First-principles data

CdZn2S2Te (space group No. 156) by DFT (PBEsol) => formation energy -0.55 eV/atom
W3MoS6Te2 (space group No. 6), (001)-plane biaxial strain: +1.5%, cell clamped out of plane by PBE0@PBE => calculated smallest direct gap 2.507 eV
YMnB3C (space group Pbam) by DFT (PBE) => magnetic moment 0.15 μB/atom
NiAg (space group No. 65) by DFT-LDA => mean Fermi velocity 3.004 10⁵ m/s, largest spin moment on one atom 0.119 μB
LaLuTa2O8 (space group No. 3) by DFT (PBEsol) => formation energy -3.31 eV/atom
boron antimonide (BSb), two-dimensional (2D) nanosheet, in-plane εxx = εyy = +3.6% by DFT (PBE) => calculated band gap 0.41 eV
GeSiSb2Cl2 (space group No. 25) by r²SCAN+D3(BJ) (remark: doubtful) => density of states within about 0.2 eV of the Fermi level 0.358 states/eV per atom
Ge2SnSiO8 (space group Immm), -1.6% biaxial strain in the (010) plane by DFT (PBEsol) => volume 9.5 Å³/atom
LaAgSeTe (space group R3m), at 4 GPa by PBE+D3(BJ) (remark: doubtful: the cells may differ in a second way, such as a distortion that only some of them made, so their differences needn't come from the stated change) => lattice constant a 4.715 Å, lattice constant c 15.61 Å, density 7.515 g/cm³, mean distance to the nearest neighbour 2.825 Å, shortest distance from Ag to its first shell of neighbours 2.767 Å, longest distance from Ag to its first shell of neighbours 2.767 Å
CPb3 (space group No. 115) by DFT (PBE) => formation energy 0.85 eV/atom
B2 ScAg (space group Pm-3m) by DFT-LDA => formation energy -0.33 eV/atom [experiment: formation enthalpy = -52.5 kJ/mol]
TiCrCSi (space group No. 160) by DFT (PBEsol) => density of states within about 0.2 eV of the Fermi level 0.963 states/eV per atom, mean Fermi velocity 2.353 10⁵ m/s